Computed values

* SnGeS₂TeSe, two-dimensional structure: HSE06 (remark: doubtful: this k-mesh is coarse for a metal) work function 5.29 eV
* NbMo (Cmmm): rev-vdW-DF2 density of states within about 0.4 eV of the Fermi level 0.673 states/eV per atom
* ordered Si₀.₅Ge₀.₅(100) (Ama2), 7.8 Å film, hydrogen-capped: LDA ionization potential 4.69 eV
* Hg2ZnTe3 (Imm2): MACE-MPA-0 (machine-learned potential) energy of formation -0.28 eV per atom
* B₂NP(112̄0) (R3m), 5.8 Å film: HSE06 electron affinity 3.85 eV
* ThOs₂B₂ (Fddd), barium dopant on a thorium site, 1 in 6: MACE-MPA-0 (machine-learned potential) substitution energy 2.40 eV
* TiMoSe₄ (P6̄m2), neutral vacant titanium site, 24-atom cell, from the pure elements: PET-MAD-S 1.6 (machine-learned potential) (remark: doubtful: it includes the strain energy of another functional's geometry) defect formation energy 4.98 eV
* CsCl-type LaHg (Pm3̄m): PBE volume 30.0 Å³ per atom [expt.: volume = 28.25 Å³/atom (diffraction)]
* SnGeSb₂Se₂Te₃ (Cm): PBEsol volume 29.3 Å³ per atom
* WTiO₄(100) (Imm2), 4.0 Å film: r2SCAN work function 3.72 eV
* CoPtNi(100) (P4/nmm), 6.6 Å film: PBEsol net moment 0.97 μB per atom
* GeSSe (P2/m), sheet, 1 layer: LDA work function 5.76 eV